Simulation summary

## Zn2CdRb2O4 in C2/m, (110) facet, film thickness 9.8 Å
r2SCAN+D4 results
remark: doubtful: the cells may differ in a second way, such as a distortion that only some of them made, so their differences needn't come from the stated change
calculated minimum direct band gap: 2.200 eV

## BiCuSrS3 in P2_1/m
DFT-HSE06 results
calculated minimum direct band gap: 1.923 eV

## MgZn3SSe3 in P3m1, (11-20) surface, 7.9 Å film
HSEsol results
calculated minimum direct band gap: 3.330 eV

## Cd2MgSe3 in Imm2, (010) facet, film thickness 19.2 Å
DFT-HSE06 results
calculated minimum direct band gap: 2.380 eV

## CuScCaSe3 in P2_1/m, (001) facet, film thickness 16.9 Å
HISS results
calculated minimum direct band gap: 1.712 eV

## Hg3CdSe2Te2 in R3m, (11-20) facet, film thickness 4.5 Å
DFT-r2SCAN results
calculated minimum direct band gap: 1.645 eV

## Zn2KCsAs2 in P-3m1, (11-20) facet, film thickness 4.2 Å
DFT-HSE06 results
calculated minimum direct band gap: 1.834 eV

## ScSe2 in C2/m, (001) surface, 5.2 Å film
DFT (LDA) results
calculated minimum direct band gap: 1.055 eV

## CdBeSSe in P3m1, (11-20) facet, film thickness 9.5 Å
HISS results
calculated minimum direct band gap: 3.095 eV

## YHOSe in P2_1/m, (100) facet, film thickness 10.3 Å
DFT-PBEsol results
calculated minimum direct band gap: 2.523 eV

## Pb2SeTe in Pmn21
HISS results
calculated minimum direct band gap: 1.091 eV
experimental value: PbSe0.5Te0.5 (alloy, Fm-3m): band gap 0.3 eV (300 K, optical gap)

## Zn3Se2Te in P63mc, (10-10) surface, 10.6 Å film
DFT (LDA) results
calculated minimum direct band gap: 1.331 eV